Calculated properties

r2SCAN+SOC run on M-niobium pentoxide finished: volume per atom = 14 Å3/atom [experimental value: volume = 14.29 Å³/atom (diffraction)]